Computed values

WSiC2 in P3m1 / DFT-PBEsol / electronic density of states near the Fermi level (within about 0.2 eV): 0.269 states/eV per atom / Fermi velocity averaged over the Fermi surface: 4.620 10⁵ m/s / modulus of rigidity (Hill average): 111.0 GPa / E_Hill: 287.7 GPa / elastic stiffness constant C11: 412.6 GPa / elastic stiffness constant C12: 136.2 GPa
GeGa2Te4 in R-3m, -1.5% [0001] uniaxial strain / DFT-PBE / electronic density of states near the Fermi level (within about 0.2 eV): 0.415 states/eV per atom
IrPt2NiSi4 (iridium platinum nickel silicide) in Pm / DFT-PBE / electronic density of states near the Fermi level (within about 0.2 eV): 0.245 states/eV per atom
In4GaPAs4 in I4mm / DFT-PBEsol / electronic density of states near the Fermi level (within about 0.2 eV): 0.567 states/eV per atom
Sr2SnNbO6 (strontium tin niobium oxide) in Pmm2 / PW91 / electronic density of states near the Fermi level (within about 0.2 eV): 0.142 states/eV per atom
IrCo5 in Amm2 / DFT-PBEsol / electronic density of states near the Fermi level (within about 0.2 eV): 1.103 states/eV per atom / spin polarisation near the Fermi level: -24.10 % / largest local magnetic moment (spin contribution): 1.822 Bohr magnetons
CaIn intermetallic in Pm-3m / DFT (LDA) / electronic density of states near the Fermi level (within about 0.2 eV): 0.469 states/eV per atom / Fermi velocity averaged over the Fermi surface: 8.791 10⁵ m/s
RbKDy2S4 (rubidium potassium dysprosium sulfide) in C2/m, -2% biaxial strain parallel to (001) / DFT-PBE / electronic density of states near the Fermi level (within about 0.2 eV): 1.200 states/eV per atom / spin polarisation near the Fermi level: -100 % / largest local magnetic moment (spin contribution): 4.814 Bohr magnetons / E(ε) − E(0): 6.242 meV/atom / mean in-plane normal stress in the tension-positive convention: -1.919 GPa
NbPtNi intermetallic in Imm2 / DFT-r2SCAN / electronic density of states near the Fermi level (within about 0.2 eV): 0.664 states/eV per atom / Fermi velocity averaged over the Fermi surface: 4.720 10⁵ m/s
RhPt2Ni intermetallic in P3m1 / DFT-PBEsol / electronic density of states near the Fermi level (within about 0.2 eV): 1.687 states/eV per atom / Fermi velocity averaged over the Fermi surface: 2.894 10⁵ m/s / spin polarisation near the Fermi level: -25.74 % / largest local magnetic moment (spin contribution): 0.840 Bohr magnetons
Pb3GeSn2 in P3m1, at 6 GPa / DFT-PBE / electronic density of states near the Fermi level (within about 0.2 eV): 0.162 states/eV per atom
Li4CoAuIn2 intermetallic in R3m, in the Li4CoCuIn2 lattice / RPBE / electronic density of states near the Fermi level (within about 0.2 eV): 0.483 states/eV per atom
ordered In0.5Ga0.5Sb in C222 / r2SCAN+D4 / electronic density of states near the Fermi level (within about 0.2 eV): 0.366 states/eV per atom / Fermi velocity averaged over the Fermi surface: 11.17 10⁵ m/s
CeFeCoGe2 (cerium iron cobalt germanide) in I-4m2, (001) plane strained biaxially by +2%, remaining dimensions unchanged / DFT-PBEsol (remark: doubtful) / electronic density of states near the Fermi level (within about 0.2 eV): 1.292 states/eV per atom / E(ε) − E(0): 12.61 meV/atom
CSi5 in P3m1 / revTPSS / electronic density of states near the Fermi level (within about 0.2 eV): 0.125 states/eV per atom
rock-salt vanadium monohydride in Fm-3m / MS2 / electronic density of states near the Fermi level (within about 0.2 eV): 0.799 states/eV per atom / Fermi velocity averaged over the Fermi surface: 2.672 10⁵ m/s
Mn2Fe4CdGe (manganese iron cadmium germanide) in R-3m / DFT (LDA) (remark: doubtful) / electronic density of states near the Fermi level (within about 0.2 eV): 0.846 states/eV per atom / spin polarisation near the Fermi level: 68.67 % / largest local magnetic moment (spin contribution): 2.550 Bohr magnetons
SrNbO3 (strontium niobium oxide) in Imma, in the SrZrO3 lattice / DFT-PBE / electronic density of states near the Fermi level (within about 0.2 eV): 0.283 states/eV per atom
niobium monophosphide in P-6m2, -2.25% biaxial strain parallel to (10-10) / DFT-PBEsol / electronic density of states near the Fermi level (within about 0.2 eV): 0.302 states/eV per atom / Fermi velocity averaged over the Fermi surface: 3.430 10⁵ m/s / E(ε) − E(0): 19.19 meV/atom / mean in-plane normal stress in the tension-positive convention: -8.543 GPa
ordered Ta0.5Nb0.5O2 in Cmmm, 4 GPa / AM05 / electronic density of states near the Fermi level (within about 0.2 eV): 0.454 states/eV per atom
bcc elemental tantalum / DFT-PBE / electronic density of states near the Fermi level (within about 0.2 eV): 1.304 states/eV per atom / Fermi velocity averaged over the Fermi surface: 6.135 10⁵ m/s
NbFeB (niobium iron boride) in P-62m / vdW-DF-cx / electronic density of states near the Fermi level (within about 0.2 eV): 0.686 states/eV per atom / spin polarisation near the Fermi level: -0.64 %
AuBiSn2 intermetallic in P-3m1 / WC / electronic density of states near the Fermi level (within about 0.2 eV): 0.458 states/eV per atom / Fermi velocity averaged over the Fermi surface: 9.551 10⁵ m/s
CoNiIn2 in P4/mmm / DFT-r2SCAN / electronic density of states near the Fermi level (within about 0.2 eV): 0.432 states/eV per atom / Fermi velocity averaged over the Fermi surface: 6.097 10⁵ m/s / spin polarisation near the Fermi level: -21.81 % / largest local magnetic moment (spin contribution): 1.262 Bohr magnetons
Ge2Ga2Te5 in P-3m1 / DFT-PBE (remark: doubtful) / electronic density of states near the Fermi level (within about 0.2 eV): 0.350 states/eV per atom
ZrWMo2N4 (zirconium tungsten molybdenum nitride) in P-3m1, (11-20) plane strained biaxially by -1.5%, remaining dimensions unchanged / DFT-PBE (remark: doubtful: the k-mesh, or the interpolation on it, may be too coarse) / electronic density of states near the Fermi level (within about 0.2 eV): 0.380 states/eV per atom
TaHf2C3 (tantalum hafnium carbide) in P-3m1 / DFT-PBEsol / electronic density of states near the Fermi level (within about 0.2 eV): 0.231 states/eV per atom / modulus of rigidity (Hill average): 214.1 GPa / E_Hill: 513.8 GPa / elastic stiffness constant C11: 561.5 GPa / elastic stiffness constant C12: 137.6 GPa / elastic stiffness constant C13: 157.6 GPa
Au2CuAl intermetallic in P-6m2, 4 GPa / DFT-PBE (remark: doubtful) / electronic density of states near the Fermi level (within about 0.2 eV): 0.225 states/eV per atom
Al3AgSn intermetallic in Cm / DFT-PBE / electronic density of states near the Fermi level (within about 0.2 eV): 0.395 states/eV per atom
Au4InSn intermetallic in R3 / DFT-r2SCAN / electronic density of states near the Fermi level (within about 0.2 eV): 0.300 states/eV per atom
BaMn2Sb2 in I4/mmm, +1.2% uniaxial strain along [110] / DFT-PBEsol (remark: not the ground state) / electronic density of states near the Fermi level (within about 0.2 eV): 0.876 states/eV per atom / spin polarisation near the Fermi level: -43.12 % / largest local magnetic moment (spin contribution): 3.392 Bohr magnetons / E(ε) − E(0): 0.547 meV/atom / uniaxial normal stress (compression negative): 0.592 GPa; vs measured: unstrained BaMn2Sb2 (tetragonal ThCr2Si2-type, I4/mmm): ordered moment = 3.83 μB (single crystal, for Mn, 6 K, single-crystal neutron diffraction)
TaReS3Te in P3m1 / optB88-vdW / electronic density of states near the Fermi level (within about 0.2 eV): 0.639 states/eV per atom